First-principles data

With TM, we obtain for AlSe (R3̄m, No. 166) a computed bandgap energy of 1.23 eV.
With DD-r2SCANH, we obtain for SrPb4Se5 (Immm) a computed bandgap energy of 1.50 eV.
Calculations on Zr4Cu3PdAl4 (P2/m) with HSE06 yield a computed bandgap energy of 0.00 eV.
With B3LYP, we obtain for Au₂MgSiSe₂Te₂ (C2, No. 5) (at the lattice parameters of Au₂CdSiSe₂Te₂) a computed bandgap energy of 1.89 eV.
Experimentally, CuGaSeTe (I-42d) has a band gap of 1.4 eV (film, optical transmittance and reflectance). Calculations on CuGaSeTe (I2₁2₁2₁, No. 24) (biaxially strained by +2.4% in the (100) plane) with PBEsol yield a computed bandgap energy of 0.00 eV.
Calculations on Sc₃GeO (Pm3̄m, No. 221) (at the lattice parameters of Sc₃SnO) with HISS yield a computed bandgap energy of 0.00 eV.
With r²SCAN, we obtain for BiCuO2 (P63/mmc) a computed bandgap energy of 0.61 eV.
Calculations on Fr₂AgGaF₆ (Fm3̄m, No. 225) (biaxially strained by +1.5% in the (111) plane) with optB86b-vdW yield a computed bandgap energy of 2.57 eV.
With PBEsol, we obtain for MgCd₂Zn₃S₆ (P3m1, No. 156) a computed bandgap energy of 1.49 eV.
Calculations on K2NbSbO6 (Fm-3m) with GW (G₀W₀@r2SCAN) yield a computed bandgap energy of 4.31 eV.
With LDA, we obtain for HfZr₂Se₃Te₃ (P3m1, No. 156) (4.5 GPa) a computed bandgap energy of 0.00 eV.
With r2SCAN+D3(BJ), we obtain for Sr₂NH (P3̄m1, No. 164) a computed bandgap energy of 2.03 eV.